Calculated properties

crystal, symmetry, case, experiment, theory, remark, cell volume per atom [Å³/atom]
trigonal Al3 As1 N1 P1, P3m1, -1.6% (0001) biaxial strain, -, LDA, -, 17
orthorhombic Cu5 Pt1, Pmmm, -, -, PET-OMat-S (machine-learned potential), -, 13
Ti6CN5, P2/m, -3% uniaxial strain along [010], -, GFN1-xTB (tight binding), -, 9
tetragonal Ge3 Si2 Sn1, I-4m2, -3% (001) biaxial strain, -, PET-OMAD-S (machine-learned potential), -, 23
rocksalt AlN, -, external pressure of 3 GPa, AlN (P63mc) at ambient pressure: volume = 10.43 Å³/atom (diffraction), SevenNet-l3i5 (machine-learned potential), -, 8
hexagonal La4 O3 Sb2, P-6m2, -, -, PBE, -, 25
hexagonal C6 Ta5, P63/mcm, -, -, PBEsol, -, 12
rhombohedral ordered Ga0.2Al0.8As, R3m, +3.6% (0001) biaxial strain, -, PET-MAD-S 1.6 (machine-learned potential), -, 24
HgZnSe2, P3m1, -2% uniaxial strain along [0001], -, SevenNet-l3i5 (machine-learned potential), -, 27
L12 Cu3Ag, Pm-3m, -, -, r2SCAN, -, 13
Mn2SnS4, Cmmm, -, -, PET-OMat-S (machine-learned potential), -, 20
C11b TaNi2, -, -, volume = 13.11 Å³/atom (diffraction), EAM (force field), doubtful: it relaxed to a cell whose proportions differ from the given one's by over 8%, 13
cubic ordered InP0.5As0.5, F-43m, -2.4% (001) biaxial strain, -, PBEsol, -, 26
trigonal ordered Ta0.5Nb0.5P, P3m1, -, -, PET-MAD-S 1.6 (machine-learned potential), -, 19
PSe, P-3m1, -, -, PET-OMat-S+D3(BJ) (machine-learned potential), -, 19
trigonal C2 Nb1 Si1, P3m1, -, -, r2SCAN, -, 12
trigonal B1 In1 P2, P3m1, uniaxial strain ε = +1% along [0001], -, revPBE, -, 19
trigonal Mo1 Nb1 S8 W2, P3m1, -, -, GFN1-xTB (tight binding), -, 17
tetragonal ordered Hf0.5Zr0.5O2, P-4m2, -2% (001) biaxial strain, -, RPBE, -, 11
tetragonal Mg3 S2 Sn1 Te2, P4/mmm, -, -, r2SCAN, -, 24
hexagonal I2 P2 Sb1 Ta1, P-6m2, external pressure of 0.5 GPa, -, PBE+D3(BJ), -, 26
hexagonal Re1 Te4 W1, P-6m2, -, -, rev-vdW-DF2, -, 26
hexagonal Mo1 Nb1 S4, P-6m2, +1.2% (0001) biaxial strain, -, GFN1-xTB (tight binding), -, 17
TaNbCo6, P-6m2, +2.4% uniaxial strain along [0001], -, PBEsol, -, 12
orthorhombic C1 Hf2 N2 Zr1, Imm2, -1% (001) biaxial strain, -, PET-OMAD-S (machine-learned potential), -, 12
orthorhombic Al2 Co1 Ni2 Ti1, Amm2, -, -, r2SCAN, -, 12
rhombohedral ordered Sn0.125Si0.875C, R3m, +0.5% (0001) biaxial strain, -, PET-OMat-S+D3(BJ) (machine-learned potential), -, 11
rhombohedral Br2 In2 P2 Zn1, R3m, -, -, rVV10, -, 29
orthorhombic Ag1 Au1 Ga4, Pmn21, -, -, PET-OMat-S (machine-learned potential), -, 19
monoclinic Hf1 S2 Se2 Sn1, C2, -, -, PET-OMat-S (machine-learned potential), -, 33
orthorhombic ordered Hf0.5Zr0.5N, Pmmn, -1% (001) biaxial strain, -, PBE, -, 12
NiAs-type IrSn, -, -, volume = 19.05 Å³/atom (diffraction), PET-OMAD-S (machine-learned potential), -, 19